DFT results

1. Ta$_2$Ag (space group P4/nmm, no. 129), on the lattice of Ta2Pd: GGA-PBEsol (remark: without LO-TO splitting) maximum zone-center phonon frequency (no LO-TO splitting) 192 1/cm
2. BiSb$_3$SeTe$_5$ (space group Pm, no. 6): r2SCAN+D4+SOC (remark: doubtful: the gap is so narrow that the bands may be crossed or inverted) computed smallest direct gap 0.155 eV
3. MnCaSe$_2$ (space group R$\bar{3}$m, no. 166): LDA (remark: not the ground state) atomic volume 21.5 Å³/atom
4. Cu$_2$TeI$_6$ (space group R$\bar{3}$, no. 148): r2SCAN+D4 (remark: doubtful) directional harmonic mean hole mass ⟨1/m$_h$*⟩⁻¹ 0.677 m_e
5. HfTiNbCu (space group P4mm, no. 99): r²SCAN density of electronic states g(E) within roughly 0.2 eV on either side of the Fermi level 1.147 states/eV per atom, ⟨v$_F$⟩ 3.405 10⁵ m/s, orientationally averaged unscreened plasma frequency 5.091 eV, in-plane Drude plasma frequency 5.496 eV, intraband plasma frequency ω$_p$ (E ∥ c) 4.165 eV, ⟨ρλ⟩ (orientational average) 7.764 10⁻¹⁶ Ω m²
6. In$_2$Cu (space group C2/c, no. 15): PET-OMAD-S (machine-learned potential) atomic volume 20.0 Å³/atom
7. Ta2Mo2CN3 (space group Pm): LDA density of electronic states g(E) within roughly 0.2 eV on either side of the Fermi level 0.266 states/eV per atom
8. Sr$_2$Ag$_2$AsPO$_8$ (space group Amm2, no. 38): r2SCAN0+SOC computed band gap 4.47 eV
9. KNaLiAlH$_6$ (space group F$\bar{4}$3m, no. 216): LDA electron effective mass m* 0.50 m_e
10. Ca$_2$AuO$_2$Br (space group R$\bar{3}$m, no. 166): HSE computed band gap 4.07 eV
11. Al$_2$CO (space group P$\bar{4}$m2, no. 115), +1% biaxial strain in the (001) plane: r²SCAN atomic volume 11.1 Å³/atom
12. Sc$_3$ZrSn$_2$ (space group P$\bar{4}$m2, no. 115): GGA-PBEsol ΔH$_f$ -0.60 eV per atom
13. CaAg$_2$In (space group P4/mmm, no. 123): MS2 atomic volume 21.8 Å³/atom
14. Mg2BeHgZn2Te4S2 (space group P1): PET-OMAD-S (machine-learned potential) atomic volume 26.0 Å³/atom
15. RaMg$_2$S$_3$ (space group Immm, no. 71): HSE computed band gap 3.16 eV
16. Mg$_6$AgGa (space group I4/mmm, no. 139): optB86b-vdW computed band gap 0.00 eV
17. Re2CoAl3 (space group P4/mmm): GGA-PBEsol density of electronic states g(E) within roughly 0.2 eV on either side of the Fermi level 0.783 states/eV per atom
18. SnP (space group R$\bar{3}$m, no. 166): HSE06+D3(BJ) (remark: doubtful) computed smallest direct gap 0.627 eV
19. KInW$_2$O$_8$ (space group P$\bar{3}$m1, no. 164): rMS-RPBEl atomic volume 20.1 Å³/atom; vs experiment: KInW2O8 (P-3c1): volume 17.56 Å³/atom (diffraction)
20. BeZn$_4$S$_3$Te$_2$ (space group R3m, no. 160): GGA-PBEsol Debye characteristic temperature from elastic data 296.7 K
21. cristobalite-type BPO$_4$, at 4 GPa: PET-OMAD-S (machine-learned potential) elastic constant C$_{44}$ 74.84 GPa, Poisson's ratio (Hill) 0.152, polycrystalline longitudinal elastic wave velocity v$_l$ 7.217 km/s, polycrystalline transverse sound velocity 4.622 km/s, Debye characteristic temperature from elastic data 702.1 K
22. ordered In$_{0.8}$Al$_{0.2}$P (space group R3m, no. 160): PET-OMAD-S (machine-learned potential) (remark: without LO-TO splitting) maximum zone-center phonon frequency (no LO-TO splitting) 427 1/cm
23. As$_3$P (space group P$\bar{1}$, no. 2): vdW-DF2 ΔH$_f$ 0.04 eV per atom
24. NaPS (space group P2$_1$/m, no. 11): SevenNet-0 (machine-learned potential) ΔH$_f$ -0.62 eV per atom